{"compound": "AgCuGa2Se4(121) surface", "space_group": "No. 82", "method": "DFT-r2SCAN", "surface energy σ [J/m^2]": 0.5}
{"compound": "ZnO", "space_group": "No. 140", "experiment": "ZnO (P63mc): volume 11.90 Å³/atom (293 K, diffraction)", "method": "DFT-r2SCAN", "volume [Å3/atom]": 13}
{"compound": "VMn", "space_group": "Pm-3m", "experiment": "volume 12.19 Å³/atom (diffraction)", "method": "OFR2", "volume [Å3/atom]": 12}
{"compound": "SiB2O5", "space_group": "No. 19", "method": "DFT-r2SCAN", "formation energy from the elements [eV/atom]": -2.6}
{"compound": "CuSi2", "space_group": "No. 147", "method": "DFT-r2SCAN", "volume [Å3/atom]": 17}
{"compound": "CrCoNiCuH4", "space_group": "Cm", "method": "DFT-r2SCAN", "volume [Å3/atom]": 7}
{"compound": "Ag2In2Te3S", "space_group": "No. 5", "method": "AMSET (on r2SCAN's bands)", "μ_e in the photovoltaic cell [cm2/V·s]": 968.0, "μ_h in the photovoltaic cell [cm2/V·s]": 70.7}
{"compound": "CoSc2VN4", "space_group": "P21/c", "method": "r2SCAN+rVV10", "formation energy from the elements [eV/atom]": -1.4}
{"compound": "SnIrS4", "space_group": "No. 6", "method": "r2SCAN+rVV10", "calculated density [g/cm3]": 6.24, "E_hull (compound itself excluded from the hull) [meV atom⁻¹]": 94, "cohesion energy [eV/atom]": 4.33}
{"compound": "SnGeO", "space_group": "No. 63", "method": "r2SCAN+rVV10", "volume [Å3/atom]": 19}
{"compound": "CaCdSe2", "space_group": "No. 31", "method": "DFT-r2SCAN", "net spin moment [μB per atom]": 0.0}
{"compound": "CrNiC", "space_group": "No. 11", "method": "DFT-r2SCAN", "maximum on-site magnetic moment [μ_B]": 1.09, "net magnetization [T]": 0.00, "Fermi-level spin polarization magnitude [%]": 0.00, "energy of the lowest non-ferromagnetic order relative to the ferromagnetic state [meV per magnetic atom]": -48}